Calculated properties

Formula	Symmetry	Case	Theory	Volume [Å^3/atom]	lab value
Au2AlSn	P-6m2	-	PET-OMat-S (machine-learned potential)	21	-
InGaAl2N4	Pm	-	DFT (PBEsol)	12	-
Fe3Se4	C2/m	spins alternating (010) planes	DFT (PBEsol)	15	Fe3Se4 (C2/m): volume 17.70 Å³/atom (diffraction)
Mn2SSe	C2/m	+0.8% [001] uniaxial strain	PET-OMat-S (machine-learned potential)	18	-
Ta2Nb2CN3	P-6m2	(0001) plane strained biaxially by -0.8%	SevenNet-l3i5 (machine-learned potential)	11	-
ZrTi2N3	Immm	(001) plane strained biaxially by +1%	PET-OMAD-S (machine-learned potential)	10	-
MgZn5S6	Cm	pressure: 4 GPa	DFT (PBE)	20	-
K2Te	Fm-3m	at 2 GPa	CHGNet 0.3.0 (machine-learned potential)	41	K2Te (Fm-3m) at ambient pressure: volume 45.15 Å³/atom (diffraction)
A15 V3Sb	-	-	PET-OMAD-S (machine-learned potential)	14	volume 15.07 Å³/atom (diffraction)
ZrRuN2	P3m1	pressure: 10 GPa	CHGNet 0.3.0 (machine-learned potential)	11	-
LaCu4Ni	Cmmm	(001) plane strained biaxially by -3%	DFT (PBEsol)	14	-
SmNi2Sb2	P4/nmm	-	DFT (PBE)	20	-